Simulation summary

| Compound | Symmetry | Case | experiment | Method | Volume [Å³ per atom] |
|---|---|---|---|---|---|
| Ti<sub>3</sub>Ge<sub>5</sub>As | C2 | - | - | optPBE-vdW | 16.4 |
| PtAg<sub>3</sub> | Pm-3m | - | - | LDA | 15.6 |
| scheelite-type LuVO4 | I41/a | - | LuVO4 (I41/amd): volume = 12.80 Å³/atom (298 K, diffraction) | r2SCAN | 11.4 |
| SrCdAsI | R-3m | - | - | PET-OMat-S+D3(BJ) (machine-learned potential) | 31.9 |
| δ-gallium selenide | P6<sub>3</sub>mc | - | volume = 24.41 Å³/atom (diffraction) | PET-OMat-S+D3(BJ) (machine-learned potential) | 24.5 |
| Ga<sub>2</sub>Al<sub>3</sub>P<sub>2</sub>Sb<sub>3</sub> | R3m | at 1.5 GPa | - | PBEsol | 24.7 |
| HfPtNiAl | F-43m | - | - | TPSS | 15.3 |
| IrRuCu<sub>2</sub>Al<sub>4</sub> | Cmm2 | - | - | PET-OMat-S (machine-learned potential) | 13.5 |
| cubic perovskite lithium tantalate | - | - | LiTaO3 (R3c): volume = 10.57 Å³/atom (293 K, diffraction) | r2SCAN+D3(BJ) | 12.1 |
| CdZnSeTe | I2<sub>1</sub>2<sub>1</sub>2<sub>1</sub> | - | - | CHGNet 0.3.0+D3(BJ) (machine-learned potential) | 28.2 |
| CsLi<sub>2</sub>Cl<sub>3</sub> | P-4m2 | - | - | LAK | 25.0 |
| Hg2Cd3S4Se | R3m | - | - | LDA | 25.2 |
| 2H-silver aluminate | - | - | volume = 11.09 Å³/atom (diffraction) | PBEsol | 10.9 |
| ZrNi<sub>4</sub>Ga | F-43m | - | - | SOGGA | 12.5 |
| ScTiCu<sub>4</sub>In<sub>2</sub> | P4/mmm | - | - | r2SCAN | 15.5 |
| Ge<sub>3</sub>Si | P3m1 | - | - | AM05 | 22.3 |